{"compound": "ordered PtTa0.75Nb0.25", "space_group": "No. 139", "method": "DFT-HSE06", "remark": "without LO-TO splitting", "highest optical phonon frequency at Γ [cm⁻¹]": 239}
{"compound": "GaAsO4 (gallium(III) arsenate)", "space_group": "No. 65", "method": "ωB97X", "computed minimum direct energy gap [eV]": 7.942}
{"compound": "Zn2SiO4 (zinc orthosilicate)", "space_group": "No. 122", "method": "PET-OMat-S (machine-learned potential)", "V/N [Å3/atom]": 12, "experiment": "Zn2SiO4 (R-3): volume = 12.42 Å³/atom (diffraction)"}
{"compound": "Al4NPAs2", "space_group": "No. 6", "method": "rSCAN", "remark": "doubtful: it includes the strain energy of another functional's geometry", "formation energy [eV per atom]": -0.7}
{"compound": "AgHgPO4", "space_group": "Pc", "method": "DFT-r2SCAN", "ε_s": 11}
{"compound": "BaLa2HfO6", "space_group": "No. 146", "method": "DFT-r2SCAN", "formation energy [eV per atom]": -3.5}
{"compound": "TaW2N3", "space_group": "No. 157", "method": "r2SCAN+SOC", "formation energy [eV per atom]": -0.3}
{"compound": "Si2CGe", "space_group": "Pmn21", "method": "DFT-HSE06", "computed band gap E_g [eV]": 0.0}
{"compound": "Zr3GaC", "space_group": "No. 221", "method": "r2SCAN-L", "V/N [Å3/atom]": 18}
{"compound": "Co7Al", "space_group": "No. 225", "system": "[001] axis strained uniaxially by +0.75%", "method": "DFT-PBEsol", "net spin moment [μ_B/atom]": 1.2}
{"compound": "FePdPt2", "space_group": "No. 123", "system": "uniaxially strained by +1.5% along [110], zero transverse strain", "method": "PBEsol+DMFT", "maximum dynamically screened moment of a d shell in the paramagnetic state [μB]": 2.955, "largest instantaneous d-shell magnetic moment [μB]": 3.083}
{"compound": "ZrNi2Si2", "space_group": "I4/mmm", "method": "DFT (LDA)", "remark": "without LO-TO splitting", "highest optical phonon frequency at Γ [cm⁻¹]": 511}
{"compound": "skutterudite iridium triantimonide", "system": "biaxially strained by -1.6% in the (111) plane", "method": "SOGGA", "strain energy E_s [meV/atom]": 8.350, "half-trace of the in-plane stress tensor (compression negative) [GPa]": -3.443}
{"compound": "Rb2MoI4Br2", "space_group": "I4/mmm", "method": "BEEF-vdW", "N(E) within ~0.2 eV of E_F [states/eV per atom]": 0.626, "electron spin polarization in an energy window around E_F [%]": 99.45, "largest local magnetic moment (spin contribution) [μB]": 1.783}
{"compound": "CdPd5As", "space_group": "No. 123", "method": "DFT-PBEsol", "V/N [Å3/atom]": 16}
{"compound": "TiRh3", "space_group": "Pm-3m", "system": "-1.5% uniaxial strain along [001]", "method": "DFT-HSE06", "N(E) within ~0.2 eV of E_F [states/eV per atom]": 0.593, "avg. Fermi velocity v_F [10⁵ m/s]": 5.623, "strain energy E_s [meV/atom]": 2.821, "σ (uniaxial, tension positive) [GPa]": -4.459}
{"compound": "TiHg2Cu3", "space_group": "No. 164", "method": "PET-OMat-S (machine-learned potential)", "Voigt–Reuss–Hill shear modulus [GPa]": 17.87, "Hill-averaged Young's modulus [GPa]": 50.55, "elastic stiffness constant C11 [GPa]": 150.6, "elastic stiffness constant C12 [GPa]": 87.64, "elastic stiffness constant C13 [GPa]": 62.73, "elastic stiffness constant C33 [GPa]": 156.4}
{"compound": "BaAu2InS4", "space_group": "No. 23", "method": "DFT-PBEsol", "θ_D^el [K]": 162.7}
{"compound": "TaAu2", "space_group": "No. 191", "method": "DFT-HSE06", "N(E) within ~0.4 eV of E_F [states/eV per atom]": 0.235, "highest Γ-point phonon frequency of the simulation cell [cm⁻¹]": 178.1}
{"compound": "NiCu2", "space_group": "No. 139", "method": "DFT-r2SCAN", "lowest ω_opt(Γ) (< 0 if imaginary) [cm⁻¹]": 163.9}
{"compound": "Ba2ZrTaO6", "space_group": "P4/mmm", "method": "MACE-MPA-0 (machine-learned potential)", "V/N [Å3/atom]": 15}
{"compound": "ordered Cs1.5K0.5Pb2O3", "space_group": "No. 146", "method": "DFT-HSE06", "electron effective mass [m_0]": 0.42}
{"compound": "NaAuZn2Sn", "space_group": "No. 107", "system": "keeping the SrAuZn2Sn lattice", "method": "DFT-HSE06", "lowest ω_opt(Γ) (< 0 if imaginary) [cm⁻¹]": 27.45}
{"compound": "Ca3Ga2O6", "space_group": "No. 139", "system": "under 9 GPa pressure", "method": "DFT-r2SCAN", "computed minimum direct energy gap [eV]": 3.463}
{"compound": "ScYAl2N4", "space_group": "No. 10", "method": "DFT-HSE06", "formation energy [eV per atom]": -1.5}
{"compound": "Hf3ScTi4Sb4", "space_group": "No. 107", "method": "DFT-PBEsol", "formation energy [eV per atom]": -0.6}
{"compound": "4H-copper", "space_group": "No. 194", "method": "TM", "N(E) within ~0.2 eV of E_F [states/eV per atom]": 0.314, "avg. Fermi velocity v_F [10⁵ m/s]": 10.15}
{"compound": "Mg2LaTaSe6", "space_group": "No. 148", "method": "DFT-PBEsol", "θ_D^el [K]": 244.5}
{"compound": "RbAuO2", "space_group": "No. 12", "method": "DFT-PBEsol", "computed band gap E_g [eV]": 1.1}
{"compound": "RuPdO4", "space_group": "No. 65", "method": "MS0", "N(E) within ~0.4 eV of E_F [states/eV per atom]": 0.526}
{"compound": "ZrPd2Ag", "space_group": "No. 139", "method": "AM05", "N(E) within ~0.2 eV of E_F [states/eV per atom]": 0.382, "avg. Fermi velocity v_F [10⁵ m/s]": 5.309}
{"compound": "LuScInF7", "space_group": "No. 38", "method": "DFT-HSE06", "remark": "doubtful: it includes the strain energy of another functional's geometry", "energy relative to the composition-weighted average of Sc2InF7 and Lu2InF7 in their Cmmm forms [meV/atom]": 8.846}